Simulation summary

| Crystal | Symmetry | Case | Method | Remark | Result | experimental value |
|---|---|---|---|---|---|---|
| intermetallic BaZrNi10 | #191 | -2% equibiaxial strain in (0001) | PBE | - | density of states within about 0.4 eV of the Fermi energy 1.136 states/eV per atom; spin polarization near the Fermi level -32.31 %; largest single-site spin moment (m_max) 0.384 μB; E(ε) − E(0) 10.17 meV/atom; mean biaxial stress (tension positive) -5.813 GPa | - |
| W3TaS2Se6 | P3m1 | - | LDA | doubtful: it includes the strain energy of another functional's geometry | formation energy -0.74 eV per atom | - |
| intermetallic Ru4Ir3 | #156 | -1.5% [11-20] uniaxial strain | PBEsol | - | E(ε) − E(0) 5.677 meV/atom; σ_uniaxial (tensile > 0) -8.960 GPa | - |
| tungsten oxide WO2 | - | isolated sheet | HSE06 | - | ionization potential 7.03 eV | - |
| thulium antimonide TmSb | #216 | - | PBE | - | V/N 43.3 A^3/atom | TmSb (Fm-3m): volume 28.14 Å³/atom (diffraction) |
| lead titanium tin oxide Pb2TiSnO6 | #25 | - | PBE | - | hole conductivity effective mass (directional harmonic mean) 0.546 m_e | - |
| L10 IrV | - | +0.75% equibiaxial strain in (001) | PBE | - | V/N 14.0 A^3/atom | unstrained IrV (P4/mmm): volume 13.79 Å³/atom (diffraction) |
| hafnium zirconium silicide HfZrSi2 | #65 | - | r2SCAN | - | calculated electronic band gap 0.00 eV | - |